{"formula": "orthorhombic TeF₄", "sg": "P2₁2₁2₁", "xc": "LDA", "calculated E_g [eV]": 3.8}
{"formula": "orthorhombic PtNiSr", "sg": "Imma", "xc": "GGA-PBE", "density of states within about 0.2 eV of the Fermi energy [states/eV per atom]": 0.791}
{"formula": "orthorhombic Ti₂N₂O", "sg": "Cmc2₁", "case": "(100) plane strained biaxially by -3%", "xc": "PBE0", "calculated E_g [eV]": 4.1}
{"formula": "monoclinic NbTiN₂", "sg": "P2/m", "case": "biaxially strained by +1.6% in the (001) plane, cell otherwise fixed", "xc": "LDA", "density of states within about 0.4 eV of the Fermi energy [states/eV per atom]": 0.436, "total energy per atom referenced to zero strain [meV per atom]": 11.15, "mean biaxial stress (tension positive) [GPa]": 11.34}
{"formula": "zinc-blende SiGe", "case": "(001) plane strained biaxially by +0.75%", "xc": "GGA-PBEsol", "total energy per atom referenced to zero strain [meV per atom]": 1.050, "mean biaxial stress (tension positive) [GPa]": 1.108}
{"formula": "MgCdZn2O4", "sg": "Pm", "case": "+1.6% biaxial strain in the (001) plane, other dimensions held", "xc": "GGA-PBE", "mean nearest-neighbour distance [Å]": 2.041, "minimum first-shell distance around Zn [Å]": 1.985, "first-shell Zn bond distance (max.) [Å]": 2.061}
{"formula": "cotunnite-type BaBr₂", "xc": "HSE06@PBE", "calculated E_g^dir [eV]": 5.339}
{"formula": "orthorhombic FeMg₃Si₂O₈", "sg": "Pmc2₁", "xc": "GGA-PBEsol", "remark": "doubtful: the gap is so narrow that the bands may be inverted", "electron effective mass m* [m_e]": 4.18}
{"formula": "fcc Ti", "xc": "LDA", "bulk elastic modulus [GPa]": 123, "observed": "Ti (α (hcp), P63/mmc): bulk modulus = 105.1 GPa"}
{"formula": "tetragonal NiPtFe₂", "sg": "P4/mmm", "xc": "GGA-PBEsol", "unit-cell parameter a [Å]": 3.632, "c lattice constant [Å]": 3.679, "calculated density [g/cm^3]": 12.51, "mean nearest-neighbour distance [Å]": 2.568}
{"formula": "HfZrS2Se2", "sg": "Pm", "case": "+0.8% uniaxial strain along [010]", "xc": "HSE06@PBE", "calculated E_g^dir [eV]": 1.467}
{"formula": "orthorhombic Ni₁₂PtFeMn₂", "sg": "Pmmm", "case": "(010) plane strained biaxially by +1%", "xc": "MACE-MPA-0 (machine-learned potential)", "total energy per atom referenced to zero strain [meV per atom]": 1.739, "mean biaxial stress (tension positive) [GPa]": 2.348}
{"formula": "Ru2PtNiAl4", "sg": "R-3m", "xc": "PET-OMat-S (machine-learned potential)", "elastic constant C44 [GPa]": 76.50, "ν (Hill average)": 0.298, "polycrystalline longitudinal elastic wave velocity v_l [km/s]": 5.875, "speed of sound (shear waves, polycrystal) [km/s]": 3.154, "elastic Debye temperature θ_D [K]": 442.0}
{"formula": "Ga5P3As2", "sg": "I-4m2", "xc": "PBEsol+D3(BJ)", "heat of formation [eV per atom]": -0.3}
{"formula": "tetragonal ZnCu₂O₄", "sg": "I4₁/amd", "xc": "GGA-PBEsol", "remark": "without LO-TO splitting", "highest optical phonon frequency at Γ [cm^-1]": 678}
{"formula": "YSc3In2N6", "sg": "Cm", "case": "-2.25% uniaxial strain along [100]", "xc": "GGA-PBE", "remark": "doubtful", "electron effective mass m* [m_e]": 0.37}
{"formula": "tetragonal TaTe₄", "sg": "P4/mcc", "case": "(001) plane strained biaxially by -1.2%", "xc": "GGA-PBE", "lowest optical phonon frequency at Γ (imaginary shown as negative) [cm^-1]": 56.24}
{"formula": "hexagonal Ni₆BSn₂", "sg": "P6̄2m", "xc": "PBE+SOC", "density of states within about 0.2 eV of the Fermi energy [states/eV per atom]": 0.479}
{"formula": "orthorhombic Ni₂MgP", "sg": "Pnma", "xc": "GGA-PBE", "net magnetic moment μ [μB per atom]": 0.0}
{"formula": "cubic Ru₃Sb", "sg": "Pm3̄m", "xc": "GGA-PBEsol", "density of states within about 0.2 eV of the Fermi energy [states/eV per atom]": 1.684, "Hill shear modulus [GPa]": 74.41, "Young's modulus (Voigt–Reuss–Hill average) [GPa]": 203.7, "elastic constant C11 [GPa]": 329.2, "elastic constant C12 [GPa]": 222.6, "elastic constant C44 [GPa]": 93.09}
{"formula": "monoclinic K₆Si₂O₇", "sg": "P2₁/c", "case": "(100) plane strained biaxially by +1.5%", "xc": "r²SCAN", "atomic volume [Å^3/atom]": 17, "observed": "unstrained K6Si2O7 (P21/c): volume = 17.05 Å³/atom (diffraction)"}
{"formula": "tetragonal MnNiSb", "sg": "I4̄m2", "xc": "GGA-PBEsol", "remark": "not the ground state", "density of states within about 0.4 eV of the Fermi energy [states/eV per atom]": 0.571, "highest spin moment of any atom [Bohr magnetons]": 3.710, "observed": "MnNiSb (half-Heusler, F-43m): ordered moment = 3.85 μB (for Mn, spin moment only, XMCD sum rules)"}
{"formula": "cubic BiPtY", "sg": "F4̄3m", "case": "(111) plane strained biaxially by -4.5%", "xc": "LDA", "total energy per atom referenced to zero strain [meV per atom]": 62.31, "mean biaxial stress (tension positive) [GPa]": -9.621}
{"formula": "trigonal Cd₃Mg₃SeTe₅", "sg": "P3m1", "case": "under +1.5% shear between [112̄0] and [11̄00]", "xc": "PBEsol+D3(BJ)", "electron effective mass m* [m_e]": 0.11}